First-principles data

| formula | symmetry | case | method | cell volume per atom [Å³/atom] | measured |
|---|---|---|---|---|---|
| Cl6KNiRh | P-31c | - | PBEsol | 24.9 | - |
| C14H9I | Pnma | under an applied pressure of 1.5 GPa | r²SCAN+D3(BJ) | 10.1 | C14H9I (Pnma) at ambient pressure: volume 11.48 Å³/atom (293 K, diffraction) |
| Be2CdMgSe4 | P3m1 | - | WC | 21.8 | - |
| AgTi2 | I4/mmm | uniaxial [001] strain of -0.75% | mBEEF | 16.9 | - |
| HgMg2Se3 | C2/m | - | PET-MAD-S 1.6 (machine-learned potential) | 21.9 | - |
| Cu2LiSc3 | P4/mmm | - | r²SCAN+SOC | 18.5 | - |
| Ru4SnZn3 | I4/mmm | - | SevenNet-0 (machine-learned potential) | 14.7 | - |
| Cs2O6RuSc | Fm-3m | - | MACE-MPA-0 (machine-learned potential) | 14.4 | - |
| CdPbSeTe | P4/nmm | under an applied pressure of 1 GPa | MACE-MPA-0 (machine-learned potential) | 29.7 | - |
| HfInPt9Ti | I4/mmm | under an applied pressure of 2 GPa | optPBE-vdW | 16.2 | - |
| CrIr4V3Zr8 | Pm-3m | - | PET-OMat-S (machine-learned potential) | 17.7 | - |
| Ir5MoSi4 | P4/mmm | - | PBEsol | 13.3 | - |
| TiS2 | C2/m | - | HSE06 | 21.8 | TiS2 (P-3m1): volume 18.96 Å³/atom (diffraction) |
| CdMgTe6Zn4 | P3m1 | - | r2SCAN | 30.5 | - |
| C32H34N2O2Se2 | P-1 | - | rVV10 | 9.0 | - |
| As2Ta | C2/m | uniaxial [010] strain of -3% | r2SCAN | 17.8 | - |